## KGaGeTe3 (space group Cmcm)
r2SCAN+rVV10 results
V/N: 31.1 Å^3/atom

## orthorhombic Ba$_{3}$Pd$_{2}$P$_{2}$ (space group Immm)
r2SCAN+rVV10 results
V/N: 27.4 Å^3/atom

## rhombohedral LaMgPt$_{4}$Al$_{2}$ (space group R$\bar{3}$m)
DFT-r2SCAN results
V/N: 17.9 Å^3/atom

## Na2CdTiF8 (space group Cmmm)
DFT-r2SCAN results
V/N: 14.0 Å^3/atom

## orthorhombic CaMn$_{5}$P$_{3}$ (space group Cmcm)
DFT-r2SCAN results
V/N: 15.3 Å^3/atom

## K2PdSe2 (space group Immm)
r2SCAN+rVV10 results
V/N: 26.4 Å^3/atom

## monoclinic Ba$_{2}$Ir$_{2}$Sn (space group C2/c)
DFT-r2SCAN results
V/N: 27.1 Å^3/atom

## rhombohedral LiV$_{3}$I$_{8}$ (space group R$\bar{3}$m)
r2SCAN+U+rVV10 results
V/N: 32.1 Å^3/atom

## monoclinic Na$_{2}$NiIO$_{6}$ (space group C2/m)
DFT-r2SCAN results
V/N: 10.9 Å^3/atom

## hexagonal Zn$_{2}$Ni$_{3}$O$_{8}$ (space group P6$_{3}$mc)
r2SCAN+U results
V/N: 9.7 Å^3/atom

## tetragonal CaZn$_{2}$Ge$_{2}$ (space group P4/nmm)
DFT-r2SCAN results
V/N: 19.1 Å^3/atom
lab value: CaZn2Ge2 (I4/mmm): volume = 19.23 Å³/atom (diffraction)

## orthorhombic YMgSi$_{3}$ (space group Cmcm)
DFT-r2SCAN results
V/N: 19.1 Å^3/atom

## orthorhombic Sr$_{2}$Pd$_{4}$Sb$_{3}$ (space group Cmce)
DFT-r2SCAN results
V/N: 22.1 Å^3/atom

## monoclinic Rb$_{2}$Au$_{2}$P$_{2}$S$_{6}$ (space group C2/m)
r2SCAN+rVV10 results
V/N: 24.9 Å^3/atom

## orthorhombic La$_{2}$AgGaS$_{5}$ (space group Cmc2$_{1}$)
DFT-r2SCAN results
V/N: 22.2 Å^3/atom

## tetragonal RaLa$_{2}$CoS$_{5}$ (space group I4/mcm)
DFT-r2SCAN results
V/N: 24.6 Å^3/atom